Computed values

Ni4TiPbO8 (space group F-43m) | MACE-MPA-0 (machine-learned potential) (remark: not the ground state) | bulk modulus B_0: 135 GPa
WSSe (space group P-3m1) | PBE+D3(BJ) | bulk modulus B_0: 59 GPa
Li3TaNb2O9 (space group Cm) | MACE-MPA-0+D3(BJ) (machine-learned potential) | bulk modulus B_0: 141 GPa
HfMo2Cr (space group P2/m) | GGA-PBEsol | bulk modulus B_0: 216 GPa
zinc blende gallium antimonide (space group F-43m) | PET-OMat-S+D3(BJ) (machine-learned potential) | bulk modulus B_0: 49 GPa [observed: bulk modulus 56.3 GPa (zincblende)]
cubic germanium selenide | DFT-LDA | bulk modulus B_0: 70 GPa [observed: GeSe (Pnma): bulk modulus 37.9 GPa]
Au4In5Ga3 (space group P-43m) | MACE-MPA-0 (machine-learned potential) | bulk modulus B_0: 57 GPa
TiSiO4 (titanium orthosilicate) (space group Cmmm), at 5 GPa | GGA-PBEsol | bulk modulus B_0: 281 GPa
Y2Pt2AsSb (space group R3m) | MACE-MPA-0 (machine-learned potential) | bulk modulus B_0: 105 GPa
Al6P4SbAs (space group Cm) | GGA-PBEsol | bulk modulus B_0: 77 GPa
CuAu-ordered InGaSb2 | PET-OMAD-S (machine-learned potential) | bulk modulus B_0: 42 GPa
KSrIn3P4 (space group P-43m) | MACE-MPA-0 (machine-learned potential) | bulk modulus B_0: 39 GPa